Computed values

formula & space group & case & method & remark & result & lab value \\
\hline
Ag3Cu3P2S8 & P1 & Zn substituting for Cu (site 2 of 3), 1 in 6 & r2SCAN+rVV10 & - & theoretical largest gap near E_F 0.450 eV; theoretical HOMO-LUMO gap 0.383 eV & undoped Ag1.5Cu1.5PS4 (alloy, Pmn21): band gap 2.37 eV (diffuse reflectance) \\
La3O3Se & R-3 & - & PBEsol0 & - & theoretical largest gap near E_F 2.667 eV; theoretical HOMO-LUMO gap 1.282 eV & - \\
HP2-SiS2 & P21/c & Te substituting for Si (site 2 of 3), 1 in 12 & DFT (r2SCAN) & - & theoretical largest gap near E_F 1.819 eV; theoretical HOMO-LUMO gap 1.819 eV & - \\
Cd2Mg3O7Zn2 & Cm & neutral Cd-on-Zn antisite (site 2 of 2), 42-atom supercell & DD-PBE0 & - & theoretical largest gap near E_F 3.001 eV; theoretical HOMO-LUMO gap 3.001 eV & - \\
InSiTe3 & P-31m & substitutional Re impurity at the Si site, 16.7% Re substitution & TASK & - & theoretical largest gap near E_F 0.230 eV; theoretical HOMO-LUMO gap 0.000 eV & - \\
KLaS4Si & P21 & neutral K-on-La antisite, 28-atom supercell & r2SCAN+D3(BJ)-ATM & doubtful: the moment doesn't fit the electron count, so bands are partly filled on this k-mesh & theoretical largest gap near E_F 3.202 eV; theoretical HOMO-LUMO gap 0.000 eV & - \\
Cd3S4Se2Zn3 & P-4m2 & neutral Cd-on-Zn antisite (next to 2 S and 2 Se), 24-atom supercell & r2SCAN+rVV10 & - & theoretical largest gap near E_F 1.565 eV; theoretical HOMO-LUMO gap 1.565 eV & - \\
Ca2O4Sn & Pbam & substitutional Mn impurity at the Ca site, 1 of 8 replaced & DFT-PBEsol & - & theoretical largest gap near E_F 0.993 eV; theoretical HOMO-LUMO gap 0.993 eV & undoped Ca2O4Sn (Pbam): band gap 5.05 eV \\
Al6Ga4P5Sb5 & Cm & - & hybrid DFT (HSE06) & - & theoretical largest gap near E_F 0.646 eV; theoretical HOMO-LUMO gap 0.646 eV & - \\
Sr6ZrO8 & Fm-3m & S substituting for O (6-fold site), 12.5% S & hybrid DFT (HSE06) & - & theoretical largest gap near E_F 4.819 eV; theoretical HOMO-LUMO gap 4.819 eV & - \\
zinc-blende ClLi & - & substitutional Cd impurity at the Li site, 1 of 27 replaced & hybrid DFT (HSE06) & - & theoretical largest gap near E_F 4.199 eV; theoretical HOMO-LUMO gap 1.217 eV; cell spin magnetic moment 1 Bohr magnetons; maximum atom-resolved spin moment 0.340 Bohr magnetons & undoped ClLi (Fm-3m): band gap 9.33 eV \\
Mg3CdZn3O7 & Cm & - & GW (G0W0@PBEsol) & - & theoretical largest gap near E_F 2.740 eV; theoretical HOMO-LUMO gap 2.740 eV & - \\
Hg3ZrSe2Br6 & P21/c & Al substituting for Hg (site 1 of 2), 16.7% Al & hybrid DFT (HSE06) & - & theoretical largest gap near E_F 1.917 eV; theoretical HOMO-LUMO gap 0.926 eV; cell spin magnetic moment 1 Bohr magnetons; maximum atom-resolved spin moment 0.659 Bohr magnetons & - \\
CdSe2Te2Zn3 & Pmm2 & neutral Cd vacancy, 32-atom supercell & DD-r2SCANH & - & theoretical largest gap near E_F 1.095 eV & - \\
Mg2Pb5S5Se2 & Cm & substitutional P impurity at the S site (site 5 of 5), 1 of 15 replaced & hybrid DFT (HSE06) & - & theoretical largest gap near E_F 0.395 eV; theoretical HOMO-LUMO gap 0.000 eV & - \\
CuMoO4-III & - & - & DFT (r2SCAN) & not the ground state & theoretical largest gap near E_F 0.717 eV; theoretical HOMO-LUMO gap 0.717 eV & - \\
delafossite CuInO2 & R-3m & - & DFT-PBEsol & - & theoretical largest gap near E_F 0.371 eV; theoretical HOMO-LUMO gap 0.371 eV & - \\
orthorhombic CuGeO3 & - & substitutional Li impurity at the Ge site, 1 of 6 replaced & DFT (r2SCAN) & not the ground state & theoretical largest gap near E_F 0.297 eV; theoretical HOMO-LUMO gap 0.000 eV & undoped CuGeO3 (orthorhombic chain germanate, Pmma): band gap 3.5 eV (optical absorption) \\
Ca3TeO6 & P21/c & P substituting for O (site 2 of 3), 1 in 24 & DD-r2SCANH & doubtful & theoretical largest gap near E_F 3.108 eV & - \\
wurtzite-stannite Cu2MnSe4Si & - & substitutional Pd impurity at the Cu site, 1 of 8 replaced & r2SCANh & doubtful & theoretical largest gap near E_F 0.951 eV & - \\
Bi2GaSbTe6 & - & substitutional P impurity at the Te site (site 5 of 6) in a sheet, 1 of 12 replaced & hybrid DFT (HSE06) & doubtful: the cells may differ in a second way, such as a distortion that only some of them made, so their differences needn't come from the stated change & theoretical largest gap near E_F 0.861 eV & - \\
O11SrTa4 & P6322 & substitutional Mn impurity at the Ta site (site 2 of 2), 1 of 8 replaced & hybrid DFT (HSE06) & - & theoretical largest gap near E_F 1.693 eV; theoretical HOMO-LUMO gap 1.119 eV; cell spin magnetic moment 2 Bohr magnetons; maximum atom-resolved spin moment 2.220 Bohr magnetons & - \\
Al3GaInN5 & Imm2 & - & DFT (r2SCAN) & - & theoretical largest gap near E_F 2.442 eV; theoretical HOMO-LUMO gap 2.442 eV & - \\
rock-salt CaO & Fm-3m & Cd substituting for Ca, 1 in 16 & mBJ & - & theoretical largest gap near E_F 5.343 eV; theoretical HOMO-LUMO gap 5.343 eV & undoped CaO (Fm-3m): band gap 7.0 eV \\